Simulation summary

HSE12s predicts that HfNb₂MoC₄ (010) (C2/m, No. 12) (7.9 Å film) has a calculated bandgap of 0.00 eV.
r2SCAN+SOC gives the (100) surface of WRu3 (I4/mmm) (3.8 Å film) a calculated bandgap of 0.00 eV.
HSE06 hybrid DFT predicts that α-PbO2-type magnesium difluoride (010) (5.6 Å film) has a calculated bandgap of 8.50 eV. In the lab, bulk MgF2 (P42/mnm) shows a band gap of 12.2 eV.
HSE06 hybrid DFT predicts that Mn₂TiSe₄ (010) (Cm, No. 8) (7.0 Å film) has a calculated bandgap of 1.39 eV.
HSE03 predicts that CuZnBi (Cmcm, No. 63) has a calculated bandgap of 0.00 eV.
GGA-PBEsol predicts that the (10-11) surface of Ge5Si (P-62m) (8.8 Å film, hydrogen-capped) has a calculated bandgap of 1.33 eV.
HISS predicts that Fe₅CoNi₄ (P4/m, No. 83) has a calculated bandgap of 0.00 eV.
DFT-LDA gives the (001) surface of LaPb (I41/amd) (5.5 Å film) a calculated bandgap of 0.00 eV.
HSEsol predicts that KLi2LuSb2 (P-3m1) has a calculated bandgap of 1.15 eV.
HSE06 hybrid DFT gives a (11-20) thin film of BeZnS₂ (about 7 Å thick ({110} on the underlying cubic axes), with Se for the outermost S) a calculated bandgap of 4.05 eV.
HISS gives the (110) surface of BaPtPdAl2 (Cmme) (4.5 Å film) a calculated bandgap of 0.00 eV.
DFT-LDA predicts that the (11-20) surface of CdS (R3m) (10.3 Å film) has a calculated bandgap of 1.47 eV. Measurements on bulk CdS (phase not stated) find a band gap of 2.4 eV (bulk crystal).
HSE06 hybrid DFT predicts that PtSbAs (100) (P2₁/c, No. 14) (12.5 Å film) has a calculated bandgap of 0.00 eV.
HSE06 hybrid DFT gives Ag₃TeSe₃Br (R3m, No. 160) a calculated bandgap of 1.85 eV.
optB88-vdW predicts that CaTl₂I₄ (C2/m, No. 12) has a calculated bandgap of 2.35 eV.
r2SCAN+rVV10 gives Ti₂F₃Br₃ (Amm2, No. 38) a calculated bandgap of 0.55 eV.
HSE06 hybrid DFT predicts that Hf₂Rh₂Au (100) (P4/mbm, No. 127) (7.4 Å film) has a calculated bandgap of 0.00 eV.
N12-SX gives BaMgAsF (P4/nmm, No. 129) a calculated bandgap of 1.98 eV.
HSE06 hybrid DFT predicts that ZrTi₂Nb₆ (110) (C2/m, No. 12) (8.3 Å film) has a calculated bandgap of 0.00 eV.
HISS gives Pd₂CuIn (P3m1, No. 156) a calculated bandgap of 0.00 eV.
PBEsol+DMFT predicts that CoCrO₄ (cobaltous chromate) (Cmcm, No. 63) has a calculated bandgap of 1.60 eV.
HSE06 hybrid DFT predicts that CmCl₃ (P6₃/m, No. 176) has a calculated bandgap of 5.45 eV.
BLYP predicts that Au₇Ag₂In₂ (C2/m, No. 12) has a calculated bandgap of 0.00 eV.
GGA-PBEsol predicts that CaMg₅Ag₂ (100) (Immm, No. 71) (7.2 Å film) has a calculated bandgap of 0.00 eV.
HSE06 hybrid DFT predicts that the (001) surface of LaVO₄ (lanthanum orthovanadate) (I4₁/a, No. 88) (5.9 Å film) has a calculated bandgap of 5.00 eV. Measurements on bulk LaVO4 (monoclinic monazite, P21/c) find a band gap of 3.5 eV (powder).
r2SCAN meta-GGA predicts that Mg₃ZrCu₄ (10-10) (R-3m, No. 166) (3.8 Å film) has a calculated bandgap of 0.00 eV.
rev-vdW-DF2 predicts that Hf₂Au₃ (100) (P4/nmm, No. 129) (7.0 Å film) has a calculated bandgap of 0.00 eV.
r2SCAN+SOC predicts that SrCa₂Au (110) (P4mm, No. 99) (10.6 Å film) has a calculated bandgap of 0.00 eV.
HSEsol predicts that a (110) thin film of Hf₄C₃N (about 11 Å thick ({100} on the underlying cubic axes), with Ge for the outermost C) has a calculated bandgap of 0.00 eV.
r2SCAN+D3(BJ) predicts that SiBiTe3 (P-31m) has a calculated bandgap of 0.97 eV. When SiBiTe3 (R-3) is measured, the band gap is 0.25 eV (infrared absorption edge).
HISS gives the (11-20) surface of Ba2NiCu (R3m) (8.6 Å film) a calculated bandgap of 0.00 eV.
HSE06 hybrid DFT gives a (10-11) thin film of Mn₃Sn₂ (about 9 Å thick, with Pb for the outermost Sn) a calculated bandgap of 0.00 eV.